1. sulvanite-type Cu3VTe4 [P-43m]: MACE-MPA-0+D3(BJ) (machine-learned potential) lowest optical-branch frequency at the BZ center (negative for an imaginary mode) 56.94 1/cm
2. 33R-SiC, -1.5% uniaxial strain along [11-20]: DFT (PBEsol) volume 10.2 Å^3/atom; vs experimental value: unstrained SiC (P3m1): volume = 10.34 Å³/atom (diffraction)
3. CaMnF<sub>5</sub> [C2/c]: PBE+U volume 15.1 Å^3/atom; vs experimental value: CaMnF5 (P2/c): volume = 14.28 Å³/atom (293 K, diffraction)
4. Hf3ZrN4 [Cmmm], +0.5% uniaxial strain along [001]: PET-OMat-S (machine-learned potential) energy difference ΔE with respect to the unstrained lattice 0.281 meV per atom, applied uniaxial stress (σ > 0 for tension) 1.513 GPa
5. Zr<sub>5</sub>C<sub>2</sub>O<sub>3</sub> [R-3m]: DFT (LDA) volume 11.9 Å^3/atom
6. VSiC<sub>2</sub> [P3m1]: DFT (r2SCAN) ΔE<sub>f</sub> -0.08 eV per atom
7. GeSiO<sub>4</sub> [Cmmm]: GW (G0W0 from PBE) computed bandgap 4.93 eV
8. PbGeO<sub>2</sub> [Pnma], on the lattice of CdGeO2: DFT (LDA) electron band mass 0.40 mₑ